Simulation summary

Q: What does WC give for the lithium beryllium arsenide LiBeAs [P4/nmm, No. 129] (uniaxial strain ε = +1% along [100])?
A: The atomic volume is 14.4 Å^3/atom.
As measured, unstrained LiBeAs (P4/nmm) has a volume of 14.57 Å³/atom (diffraction).

Q: What does r²SCAN give for PdAu2Bi [P3m1] (at 8 GPa)?
A: The average DOS within approximately ±0.2 eV of the Fermi level is 0.327 states/eV per atom.

Q: What does PBE give for the gallium lutetium oxide Ga₃LuO₆ [R3, No. 146]?
A: The atomic volume is 10.9 Å^3/atom.

Task: estimate the LDA result for ZrSe2 [P-3m1] (-1.5% uniaxial strain along [11-20]).
Answer: min. optical phonon freq. at Γ (imag. as negative) 104.0 cm⁻¹

Q: What does r²SCAN give for the Ir-Rh-Al compound IrRhAl₆ [P-6m2, No. 187]?
A: The formation energy from the elements is -0.56 eV per atom.

Q: What does SCAN give for an atomically thin sheet of thallium monoiodide (under an in-plane biaxial strain of +1.5%)?
A: The ionisation energy is 5.63 eV.

Q: What does PBEsol give for the Fe-Co compound Fe₃Co [Cmmm, No. 65] (uniaxial strain ε = -0.8% along [100])?
A: The atomic volume is 10.9 Å^3/atom.

Q: What does PBE give for cubic strontium titanium trioxide (uniaxial strain ε = +2.25% along [111])?
A: The atomic volume is 12.3 Å^3/atom.
Experimentally, unstrained SrTiO3 (Pm-3m) has a volume of 11.91 Å³/atom (diffraction).

Q: What does rigid-ion Morse (force field) give for SnGe3O8 [Pmmm] (-1.5% biaxial strain in the (001) plane)?
A: The strain energy per atom is 9.611 meV/atom and the average in-plane stress (σxx + σyy)/2 (tensile > 0) is -10.53 GPa.

Q: What does PBEsol give for Au4PbP10 [R3m]?
A: The formation energy from the elements is -0.12 eV per atom.

Task: estimate the PBE result for the hafnium zirconium silicide HfZrSi₃ [Cc, No. 9] (biaxial ε∥ = -1.2%, (001) plane).
Answer: atomic volume 16.3 Å^3/atom

Task: estimate the PBE result for LiFe6SnGe3 [R3m].
Answer: atomic volume 13.7 Å^3/atom